{"formula": "indium(II) telluride", "sg": "#160", "case": "(0001) biaxial strain, ε = +1.2%", "xc": "PBEsol+D3(BJ)", "remark": "doubtful: the gap is so narrow that the bands may be crossed or inverted", "computed band-gap energy [eV]": 0.07, "measured": "unstrained InTe (tetragonal TlSe-type, I4/mcm): band gap = 0.4 eV (77 K, scanning tunnelling spectroscopy)"}
{"formula": "GeSi3O8", "sg": "#65", "case": "(001) biaxial strain, ε = +3%", "xc": "DFT (PBEsol)", "unit cell dimension a [Å]": 6.163, "unit cell dimension b [Å]": 6.215, "c [Å]": 5.395, "density [g/cm3]": 4.579, "average nearest-neighbor distance ⟨dNN⟩ [Å]": 1.777, "smallest first-neighbour distance of silicon [Å]": 1.761}
{"formula": "GaPSe4", "sg": "#82", "xc": "HSE06@PBE", "computed direct gap Eg,dir [eV]": 2.777}
{"formula": "NiMnCl2I2", "sg": "#8", "xc": "r2SCAN+rVV10", "maximum site-projected spin moment [μ_B]": 4.473}
{"formula": "Hg2SeTe", "sg": "#156", "xc": "r2SCAN meta-GGA", "V/N [Å3/atom]": 32.7}
{"formula": "Ga8CoLu2", "sg": "#123", "xc": "DFT (PBE)", "maximum site-projected spin moment [μ_B]": 0.000}
{"formula": "ZrCdO2Br2", "sg": "#99", "case": "pressurized to 2 GPa", "xc": "HSE06@PBE", "computed direct gap Eg,dir [eV]": 2.905}
{"formula": "ScGaSnO5", "sg": "P2/m", "xc": "DFT (PBEsol)", "hole eff. mass (directional harmonic avg.) [mₑ]": 5.162}
{"formula": "GeInSbTe4", "case": "ultrathin sheet", "xc": "DFT-LDA", "remark": "doubtful", "valence band maximum below the vacuum level [eV]": 5.45}
{"formula": "BiLi7O6", "sg": "#146", "xc": "DFT (PBEsol)", "G_Hill [GPa]": 51.35, "VRH Young's modulus [GPa]": 127.8, "elastic modulus C11 [GPa]": 143.6, "elastic modulus C12 [GPa]": 49.75, "elastic modulus C13 [GPa]": 53.52}
{"formula": "magnesia", "sg": "#123", "xc": "DFT-LDA", "V/N [Å3/atom]": 14.9, "measured": "MgO (Fm-3m): volume = 9.34 Å³/atom (diffraction)"}
{"formula": "TaNO", "sg": "#12", "case": "+0.8% [100] uniaxial strain", "xc": "DFT (PBEsol)", "unit cell dimension a [Å]": 13.16, "unit cell dimension b [Å]": 3.854, "c [Å]": 6.694, "density [g/cm3]": 8.669, "average nearest-neighbor distance ⟨dNN⟩ [Å]": 1.948, "smallest first-neighbour distance of oxygen [Å]": 1.912, "measured": "TaNO (C2/m): a = 12.931, b = 3.874, c = 6.698 Å (powder X-ray diffraction, on the paper's own axes)"}
{"formula": "NbScBa2S6", "sg": "#225", "xc": "r2SCAN meta-GGA", "V/N [Å3/atom]": 24.2}
{"formula": "NiSi2", "sg": "P-3m1", "xc": "RPBE", "density of states within about 0.2 eV of the Fermi energy [states/eV per atom]": 0.290, "average band velocity magnitude at EF [10⁵ m/s]": 9.711}
{"formula": "AlGaIn2P4", "sg": "#8", "xc": "DFT (PBE)", "computed direct gap Eg,dir [eV]": 1.037}
{"formula": "Mg2Hg2Se3Te", "sg": "Cm", "xc": "DFT (PBE)", "electron effective mass m* [mₑ]": 0.07}
{"formula": "Nb2InScO8", "sg": "#3", "case": "shear strain of +3% between the [001] and [010] directions", "xc": "MACE-MPA-0 (machine-learned potential)", "E(ε) − E(0) [meV per atom]": 2.086, "τ_shear [GPa]": 1.796}
{"formula": "cubic hafnium dioxide", "xc": "DFT (PBE)", "elastic modulus C44 [GPa]": 72.00, "ν (Hill average)": 0.294, "longitudinal sound velocity vl (polycrystalline) [km/s]": 6.192, "polycrystalline transverse sound velocity [km/s]": 3.343, "θD from the mean sound velocity [K]": 503.9, "measured": "HfO2 (P21/c): Debye temperature = 484 K (polycrystal, from elastic constants, from sonic-resonance elastic moduli); HfO2 (phase not stated): Poisson's ratio = 0.25 (bulk value)"}
{"formula": "tin(II) selenide", "case": "ultrathin sheet", "xc": "rSCAN", "wavenumber of the lowest-lying optical phonon at the Brillouin zone centre (negative if imaginary) [cm-1]": 155.1}
{"formula": "Ge2Si3C3Sn2", "sg": "#156", "case": "(0001) biaxial strain, ε = +1.5%", "xc": "MS2", "density of states within about 0.2 eV of the Fermi energy [states/eV per atom]": 0.161}
{"formula": "NbVO4", "sg": "Cmmm", "case": "+0.75% uniaxial strain along [001]", "xc": "HSE06 hybrid DFT", "net magnetization [μB/atom]": 0.33}
{"formula": "Sn4S2TeSe", "sg": "#6", "case": "pressurized to 6 GPa", "xc": "PET-OMAD-S (machine-learned potential)", "V/N [Å3/atom]": 23.2}
{"formula": "SnVS4", "sg": "#10", "case": "+1.6% [001] uniaxial strain", "xc": "PBE+D3(BJ)", "longest V–neighbour distance in the first coordination sphere [Å]": 2.391, "average Poisson strain [%]": -0.491}
{"formula": "Cd2SSe", "sg": "#166", "xc": "DFT (PBEsol)", "V/N [Å3/atom]": 21.1}
{"formula": "V6ZrGe4Si2", "sg": "#191", "xc": "DFT (PBE)", "net magnetization [μB/atom]": 0.00}
{"formula": "ZnCoO2", "sg": "#8", "case": "(001) biaxial strain, ε = -3%", "xc": "DFT (PBE)", "net magnetization [μB/atom]": 0.75}
{"formula": "AlSc2Y3N6", "sg": "#8", "case": "(100) biaxial strain, ε = +0.8%", "xc": "MACE-MPA-0 (machine-learned potential)", "V/N [Å3/atom]": 13.0}
{"formula": "wolframite-type scandium orthotantalate", "sg": "#13", "xc": "SevenNet-l3i5 (machine-learned potential)", "V/N [Å3/atom]": 12.0}
{"formula": "Zn2Co6Mn3Sb", "sg": "#164", "xc": "DFT (PBEsol)", "remark": "doubtful", "density of states within about 0.4 eV of the Fermi energy [states/eV per atom]": 0.760}
{"formula": "MoW3S2Se6", "case": "sheet, +1.5% biaxial strain in its plane", "xc": "DFT (PBE)", "E(ε) − E(0) [meV per atom]": 6.007, "average in-plane stress σ2D (+ tensile, − compressive) [N/m]": 2.075}
{"formula": "VGaMg2P4", "sg": "#82", "case": "(100) biaxial strain, ε = -1%", "xc": "HSE06 hybrid DFT", "computed band-gap energy [eV]": 0.72}
{"formula": "rock-salt titanium mononitride", "sg": "#225", "xc": "SCAN", "density of states within about 0.2 eV of the Fermi energy [states/eV per atom]": 0.404}